Task: estimate the PBEsol result for corundum-type Rh2O3(0001) (4.7 Å film).
Answer: vacuum work function 5.31 eV

Q: What does PBE+D3(BJ) give for Ga4 N1 P3 [P-43m] (remark: doubtful: it includes the strain energy of another functional's geometry)?
A: The alloy formation enthalpy from the F-43m parent compounds GaP and GaN is 143.9 meV/atom.

Task: estimate the PBEsol result for InSb [I-4m2] (under +1.5% of biaxial strain in the (001) plane).
Answer: a-axis length 4.662 Å

Q: What does r2SCAN give for a neutral tungsten-on-molybdenum antisite defect (WMo) in ordered W0.875Mo0.125 [P-4m2] (32-atom cell)?
A: The N(E) within ~0.4 eV of E_F is 0.393 states/eV per atom.

Task: estimate the PBEsol result for ordered ZnTe0.75Se0.25 [P-43m].
Answer: conduction-band effective mass 0.09 mₑ

Q: What does PBEsol give for a (010)-oriented surface of lautite (CuAsS) (7.5 Å film)?
A: The vacuum work function is 5.07 eV.

Task: estimate the RPBE result for Rh1 Si1(001) [P2_1/c] (5.1 Å film) (remark: doubtful: it includes the strain energy of another functional's geometry).
Answer: surface energy γ 1.26 J m⁻²

Task: estimate the PW91 result for the (100) surface of Co2Pd [Immm] (6.5 Å film).
Answer: magnetization M 1.36 μB per atom

Task: estimate the PBE0@PBE result for 6H-ZnS(10-10) (7.8 Å film).
Answer: conduction band minimum below the vacuum level 3.52 eV
Experiment gives ZnS (phase not stated) an electron affinity of 3.8 eV.

Q: What does PBE give for N2 Nb1 Zr1(11-20) [P-6m2] (7.7 Å film)?
A: The avg. NN distance r_NN is 2.130 Å, the film thickness (nucleus to nucleus) is 6.162 Å and the smallest interatomic separation is 2.022 Å.

Task: estimate the RPBE result for the (010) surface of CuIn2 [C2/m] (6.9 Å film).
Answer: computed electronic band gap 0.00 eV

Q: What does rev-vdW-DF2 give for tungsten on the molybdenum site (WMo) in Mo1 Se4 Ta1 [P-6m2] (1 in 4)?
A: The N(E) within ~0.4 eV of E_F is 0.371 states/eV per atom.

Q: What does PBEsol give for the (111) surface of vacancy-ordered double perovskite Rb2SnBr6 [Fm-3m] (6.1 Å film)?
A: The VBM depth below vacuum is 6.38 eV.

Q: What does PET-MAD-S 1.6 (machine-learned potential) give for ordered Mg0.5Cd0.125Hg0.125Zn0.25S [Cm]?
A: The average volume per atom is 22.6 Å³ per atom.

Task: estimate the LDA result for sulfur on the chlorine site (SCl) in Ca1 Cl2 [R-3m] (1 in 32) (remark: doubtful: the run may have ended in a false, metastable or unconverged electronic or spin state).
Answer: computed largest E_g near the Fermi energy 4.529 eV and computed electronic gap between occupied and empty levels 0.000 eV
In the lab, undoped Ca1 Cl2 (Pnnm) shows a band gap of 10.5 eV (single crystal, XPS and quantum yield).

Task: estimate the WC result for Ag1 Au2 Cu2 Pd1 Sn2 [Pm].
Answer: formation energy -0.11 eV atom⁻¹

Q: What does rev-vdW-DF2 give for a neutral hafnium vacancy (VHf) in ordered Hf0.5Ti0.5Se2 [P-3m1] (24-atom cell)?
A: The N(E) within ~0.4 eV of E_F is 0.497 states/eV per atom.

Q: What does PET-OMat-S+D3(BJ) (machine-learned potential) give for Ga2 In1 N9 Sc6 [P-31m]?
A: The polycrystalline transverse sound velocity is 4.548 km/s and the Debye temperature derived from elastic moduli is 676.3 K.

Q: What does HSE06 give for barium on the cesium site (BaCs) in B2 CsCl (25% Ba) (remark: doubtful: the moment doesn't fit the electron count, so bands are partly filled on this k-mesh)?
A: The computed largest E_g near the Fermi energy is 5.444 eV, the computed electronic gap between occupied and empty levels is 0.000 eV, the net spin magnetisation per cell is 0.778 μB and the largest atomic spin magnetic moment is 0.261 μB.
Measurements on undoped CsCl (Pm-3m) find a band gap of 8.0 eV.

Q: What does MACE-MPA-0 (machine-learned potential) give for the (001) surface of scheelite-type CaMoO4 [I41/a] (11.3 Å film)?
A: The surface energy γ is 0.48 J m⁻².

Q: What does r2SCAN give for a slab model of the (110) surface of S1 Se1 Sn1 (about 8 Å thick ({100} on the underlying cubic axes))?
A: The conduction band minimum below the vacuum level is 5.02 eV.

Task: estimate the SevenNet-l3i5 (machine-learned potential) result for a neutral O vacancy (next to 2 Ga, 1 Mg and 1 Sc) in MgScGaO4 [Imma] (28-atom cell, from the pure elements).
Answer: ΔE_f 5.71 eV

Q: What does BLYP give for a neutral barium vacancy (VBa) in Ba2 O6 Ta1 Ti1 [P4/mmm] (30-atom cell)?
A: The N(E) within ~0.4 eV of E_F is 0.131 states/eV per atom.

Q: What does r2SCAN+D3(BJ) give for Be1 Cd5 S3 Se3 [P3m1]?
A: The computed largest E_g near the Fermi energy is 1.094 eV and the computed electronic gap between occupied and empty levels is 1.094 eV.

Q: What does LDA give for zirconium on the tungsten site (ZrW) in Mo1 Si6 W2 [Fmmm] (1 in 6)?
A: The N(E) within ~0.4 eV of E_F is 0.213 states/eV per atom.

Task: estimate the PBE+D3(BJ) result for iodine on the sulfur site (IS) (site 3 of 8) in S4 Sn1 Zr1 [P3m1] (1 in 24).
Answer: a-axis length 3.669 Å, lattice parameter c 23.65 Å, mean distance between the dopant and its 3 nearest neighbours 3.012 Å and lattice volume change on a per-atom basis 2.791 %

Q: What does HSE06@PBE give for ordered Al1.5In0.5S3 [R3]?
A: The computed electronic band gap is 3.13 eV.

Q: What does HSE06@PBE give for ordered GaP0.4As0.6(100) [Imm2] (7.9 Å film)?
A: The computed electronic band gap is 1.75 eV.
In the lab, bulk GaP0.4As0.6 (alloy, F-43m) shows a band gap of 1.91 eV (300 K).

Task: estimate the PBEsol result for zinc-blende AlP [F-43m].
Answer: a-axis length 5.469 Å, mass per unit volume 2.353 g/cm3, avg. NN distance r_NN 2.368 Å and average distance from Al to its 4 nearest neighbors 2.368 Å
In experiments on it, a = 5.463 Å (synthesised from stoichiometric elements, X-ray diffraction) and the density is 2.42 g/cm³.

Q: What does PBEsol give for a neutral arsenic vacancy (VAs) (site 4 of 5) in ordered Ga0.4In0.6As [Cm] (40-atom cell)?
A: The computed electronic gap between occupied and empty levels is 0.000 eV.

Q: What does PBE give for In substituting for Si in Ge3Si3N8 [R-3m] (1 in 6) (remark: doubtful: it includes the strain energy of another functional's geometry)?
A: The energy of substitution is 6.08 eV.

Task: estimate the PBE+D3(BJ) result for ordered Mg0.5Zn0.5O(11-20) [R3m] (8.1 Å film).
Answer: conduction band minimum below the vacuum level 3.65 eV